GGA-PBEsol gives MgCu6Zn in P4/mmm a density of states within about 0.2 eV of the Fermi level of 0.293 states/eV per atom.
SevenNet-0 (machine-learned potential) gives tetragonal La2RuAlO6 in P4/mmm, no. 123 a shear modulus (Hill average) of 56.57 GPa, a Young's modulus (Hill average) of 154.6 GPa, an elastic constant C11 of 253.0 GPa, an elastic constant C12 of 164.2 GPa, an elastic constant C13 of 145.0 GPa and an elastic constant C33 of 319.3 GPa.
SevenNet-l3i5 (machine-learned potential) gives orthorhombic FeCoB2 in Pmn21, no. 31 a formation energy of -0.41 eV/atom.
GGA-PBEsol gives orthorhombic GeSi2O6 in C222, no. 21 (uniaxial strain ε = -1.5% along [001]) a volume of 14.6 Å³/atom.
GGA-PBEsol gives rhombohedral PbMgSeTe in R3m, no. 160 an electron effective mass of 0.22 m_e.
PET-OMat-S (machine-learned potential) gives rhombohedral V2CoIrSi8 in R3m, no. 160 a volume of 14.6 Å³/atom.
MACE-MPA-0 (machine-learned potential) predicts that hexagonal Ni2Cu2InGa in P-6m2, no. 187 has an elastic constant C44 of 21.13 GPa.
GGA-PBEsol predicts that orthorhombic CsCu2Br3 in Cmcm, no. 63 has a calculated band gap of 1.47 eV. In the lab, it shows an optical gap of 3.89 eV (powder, photoluminescence excitation peak at room temperature).